{"formula": "cubic VFeSb", "case": "under an applied pressure of 2.5 GPa", "xc": "HSE06", "calculated smallest valence-to-conduction band gap at the same k-point [eV]": 2.097}
{"formula": "tetragonal Be2Cd2STe3", "sg": "P-4m2, no. 115", "xc": "HSE06", "calculated smallest valence-to-conduction band gap at the same k-point [eV]": 1.787}
{"formula": "Cd2SnO4", "sg": "Pbam", "xc": "AM05", "calculated smallest valence-to-conduction band gap at the same k-point [eV]": 0.576}
{"formula": "monoclinic Sn7GeAs8Se8", "sg": "P2, no. 3", "case": "under an applied pressure of 3 GPa", "xc": "DD-r2SCANH", "calculated smallest valence-to-conduction band gap at the same k-point [eV]": 1.850}
{"formula": "trigonal strontium hexafluorozirconate", "sg": "P312, no. 149", "xc": "MS2", "calculated smallest valence-to-conduction band gap at the same k-point [eV]": 7.676}
{"formula": "orthorhombic Ga4AlP4Sb", "sg": "Imm2, no. 44", "case": "-3% biaxial (001) strain at constant perpendicular cell length", "xc": "TASK", "calculated smallest valence-to-conduction band gap at the same k-point [eV]": 1.391}
{"formula": "rocksalt lead selenide", "sg": "Fm-3m, no. 225", "case": "+3% shear deformation between [110] and [001]", "experiment": "unstrained PbSe (rocksalt, Fm-3m): smallest direct gap 0.29 eV (300 K)", "xc": "HSE06", "calculated smallest valence-to-conduction band gap at the same k-point [eV]": 0.767, "ΔE vs. the undeformed cell [meV atom⁻¹]": 1.571, "shear stress τ [GPa]": 0.571}
{"formula": "monoclinic yttrium niobate", "sg": "C2/m, no. 12", "experiment": "YNbO4 (C2/c): band gap 4.4 eV (transmittance)", "xc": "HSE06", "calculated smallest valence-to-conduction band gap at the same k-point [eV]": 5.524, "energy per atom referenced to the I41/a structure [meV atom⁻¹]": 74.37}